Q: What does r2SCAN+rVV10 give for Br1 H1 Se1 U1 in No. 160?
A: The mean atomic volume is 22 Å^3/atom.

Task: estimate the r2SCAN meta-GGA result for the yttrium platinum gallium boride Y2Pt6GaB in No. 166.
Answer: mean atomic volume 18 Å^3/atom

Task: estimate the r2SCAN+rVV10 result for Rb3Na3CdI8 in R-3m.
Answer: mean atomic volume 41 Å^3/atom

Task: estimate the r2SCAN meta-GGA result for Ca2AgGaF8 in Cmmm.
Answer: mean atomic volume 15 Å^3/atom

Q: What does r2SCAN meta-GGA give for FrHF2 in I4/mcm?
A: The mean atomic volume is 20 Å^3/atom.

Q: What does r2SCAN meta-GGA give for Y6BiP3Se2 in C2/m?
A: The mean atomic volume is 25 Å^3/atom.

Task: estimate the r2SCAN+rVV10 result for C9H14AgN3O5 in No. 2.
Answer: mean atomic volume 9 Å^3/atom

Task: estimate the r2SCAN meta-GGA result for Ta3Fe2 in P4/mmm.
Answer: mean atomic volume 15 Å^3/atom

Q: What does r2SCAN meta-GGA give for the calcium platinum silicide Ca2PtSi3 in No. 69?
A: The mean atomic volume is 21 Å^3/atom.

Q: What does r2SCAN+U give for F19 Mn12 O5 in No. 1?
A: The mean atomic volume is 12 Å^3/atom.

Task: estimate the r2SCAN meta-GGA result for the manganese iron rhodium arsenide Mn3FeRh2As3 in No. 38.
Answer: mean atomic volume 15 Å^3/atom

Q: What does r2SCAN meta-GGA give for the scandium zinc silicide Sc6Zn23Si in No. 225?
A: The mean atomic volume is 16 Å^3/atom.

Task: estimate the r2SCAN+rVV10 result for Cs4KPu3Cl12 in Im-3m.
Answer: mean atomic volume 35 Å^3/atom

Q: What does r2SCAN+U give for CsMo2O2(PO4)(P2O7) in P2/c?
A: The mean atomic volume is 15 Å^3/atom.

Q: What does r2SCAN meta-GGA give for the barium magnesium copper arsenide Ba2MgCu3As4 in No. 115?
A: The mean atomic volume is 21 Å^3/atom.

Task: estimate the r2SCAN meta-GGA result for Cd2ScNbO6 in P21/c.
Answer: mean atomic volume 12 Å^3/atom

Q: What does r2SCAN meta-GGA give for the magnesium zinc arsenide Mg2Zn2As3 in No. 12?
A: The mean atomic volume is 20 Å^3/atom.

Task: estimate the r2SCAN meta-GGA result for V2Ru3Ir intermetallic in No. 10.
Answer: mean atomic volume 14 Å^3/atom

Task: estimate the r2SCAN meta-GGA result for the hafnium platinum aluminum antimonide Hf2Pt2AlSb in No. 122.
Answer: mean atomic volume 20 Å^3/atom

Q: What does r2SCAN+rVV10 give for the barium zinc antimonide Ba3Zn2Sb4 in No. 12?
A: The mean atomic volume is 33 Å^3/atom.

Task: estimate the r2SCAN meta-GGA result for Pd3Pt2Al intermetallic in No. 65.
Answer: mean atomic volume 15 Å^3/atom

Q: What does r2SCAN meta-GGA give for the titanium niobium gallium antimonide Ti7Nb3Ga3Sb3 in No. 189?
A: The mean atomic volume is 18 Å^3/atom.

Task: estimate the r2SCAN meta-GGA result for Sc5CuAu4 intermetallic in No. 123.
Answer: mean atomic volume 19 Å^3/atom

Task: estimate the r2SCAN meta-GGA result for Y5Mg in C2/m.
Answer: mean atomic volume 31 Å^3/atom

Q: What does r2SCAN meta-GGA give for the iridium palladium silicide IrPdSi in No. 62?
A: The mean atomic volume is 14 Å^3/atom.

Q: What does r2SCAN meta-GGA give for the hafnium manganese arsenide HfMnAs in No. 62?
A: The mean atomic volume is 16 Å^3/atom.

Q: What does r2SCAN meta-GGA give for AgTaWO6 in R3?
A: The mean atomic volume is 13 Å^3/atom.

Q: What does r2SCAN meta-GGA give for B2 Cs1 H8 Tl1 in No. 166?
A: The mean atomic volume is 15 Å^3/atom.

Task: estimate the r2SCAN+U result for ordered CaW0.5Mo0.5O3 in No. 14.
Answer: mean atomic volume 12 Å^3/atom

Q: What does r2SCAN meta-GGA give for HfZrCo in Fmmm?
A: The mean atomic volume is 18 Å^3/atom.

Task: estimate the r2SCAN meta-GGA result for Cs2 Ga1 H3 O14 P4 in No. 14.
Answer: mean atomic volume 14 Å^3/atom
When it is measured, the volume is 14.11 Å³/atom (diffraction).

Q: What does r2SCAN meta-GGA give for the cobalt palladium phosphide CoPd5P in No. 123?
A: The mean atomic volume is 15 Å^3/atom.